ferroelectric LiTaO3 in R3c by WC → enthalpy of formation -2.76 eV atom⁻¹; vs measured: formation enthalpy = -1416 kJ/mol, or -2.935 eV/atom (rhombohedral, powder, 298 K, oxide melt solution calorimetry with thermochemical cycle)
orthorhombic Ta2CS in Amm2 by MACE-MPA-0 (machine-learned potential) → enthalpy of formation -0.29 eV atom⁻¹